According to PBE+D3(BJ), SnTe₂ (tin ditelluride) [P6₃mc, no. 186] has an average volume per atom of 30.4 Å^3/atom.
According to PBEsol, Ca₂NbSnO₆ [I4/m, no. 87] has an average volume per atom of 12.8 Å^3/atom.
At the PBE+D3 level, Mg₂SiO₄ (dimagnesium silicate) [Pbam, no. 55] shows an average volume per atom of 9.0 Å^3/atom. Experiment gives Mg2SiO4 (Pnma) a volume of 10.34 Å³/atom (diffraction).
At the PBE level, HfTi3O8 [Cmmm] (+1.5% biaxial strain in the (010) plane) shows an orientationally averaged effective hole mass (harmonic average) of 2.618 m₀, a strain energy Es of 8.327 meV atom⁻¹ and an avg. in-plane stress (+ = tension) of 8.071 GPa.
According to PBE, CaCu₂Si₂ [I4/mmm, no. 139] has a DOS within ~0.2 eV of EF of 0.298 states/eV per atom.
According to PET-MAD-S 1.6 (machine-learned potential), BaCd4La [F-43m] has an average volume per atom of 27.4 Å^3/atom.
At the rev-vdW-DF2 level, NbTi₃O₈ [P2/m, no. 10] (remark: doubtful) shows a DOS within ~0.4 eV of EF of 0.331 states/eV per atom.
At the r2SCAN+rVV10 level, In₂B₃N₃As₂ [R3m, no. 160] (at 4.5 GPa) shows a calculated bandgap of 0.00 eV.
At the MACE-MPA-0 (machine-learned potential) level, fluorite-type Al₂Cu shows an average volume per atom of 16.2 Å^3/atom. When Al2Cu (I4/mcm) is measured, the volume is 14.96 Å³/atom (diffraction).
At the PBE level, InAlPSb [R3m] (on the lattice of InGaPSb) shows a DOS within ~0.2 eV of EF of 0.075 states/eV per atom.
According to vdW-DF2, MnFeCoPd [Pmm2, no. 25] (on the lattice of MnFeCoNi) has a DOS within ~0.4 eV of EF of 1.046 states/eV per atom and a maximum site-projected spin moment of 2.369 μ_B.
At the GFN1-xTB (tight binding) level, GaAl₃PSbAs₂ [Amm2, no. 38] (+3.6% biaxial strain in the (001) plane, other dimensions held) shows a strain energy Es of 23.98 meV atom⁻¹ and an avg. in-plane stress (+ = tension) of 4.252 GPa.
According to PBE+D3(BJ), LaOBiSe2 [P4/nmm] (on the lattice of LaOBiS2) (remark: doubtful) has an average ε∞ of 20.37 and a zero-frequency electronic refractive index (directional average) of 4.513.
According to revTPSS, NbWO₅ [Pmc2₁, no. 26] has a calculated bandgap of 0.00 eV.
At the r2SCAN level, TiPdSi [F222] shows a DOS within ~0.2 eV of EF of 0.736 states/eV per atom.
At the r2SCAN level, SnWO5 [Cm] shows an average volume per atom of 12.8 Å^3/atom.
At the PET-OMat-S (machine-learned potential) level, zinc-blende indium monophosphide [F4̄3m, no. 216] shows an average volume per atom of 26.5 Å^3/atom. In the lab, InP (F-43m) shows a volume of 25.27 Å³/atom (diffraction).
According to PBEsol, Ba2HfPbO6 [P4/mmm] has a CBM effective mass of 0.19 m₀.
At the PBE level, L10 MnNi (at 9 GPa) shows a net magnetic moment μ of 0.00 Bohr magnetons per atom.
At the PBEsol level, Ag2TaNbO6 [P4/m] shows a ρ of 8.119 g/cm^3, an average nearest-neighbor distance of 2.086 angstrom, a length of lattice vector a of 5.503 angstrom, a lattice parameter c of 3.954 angstrom and an average Ag-site bond length (4 nearest neighbors) of 2.492 angstrom.
At the r2SCAN+rVV10 level, Mo₂S₃Te [P3m1, no. 156] shows a calculated direct band gap of 0.901 eV.
At the PBE level, Zr₄RuPt₃Si₄ [Pm, no. 6] shows an average volume per atom of 16.5 Å^3/atom.
At the PBE level, Li₈SrMgB₄O₁₂ [P2/m, no. 10] shows an average volume per atom of 10.1 Å^3/atom.
According to r2SCAN, wurtzite AlN [P63mc] (+0.5% uniaxial strain along [0001]) has a CBM effective mass of 0.31 m₀.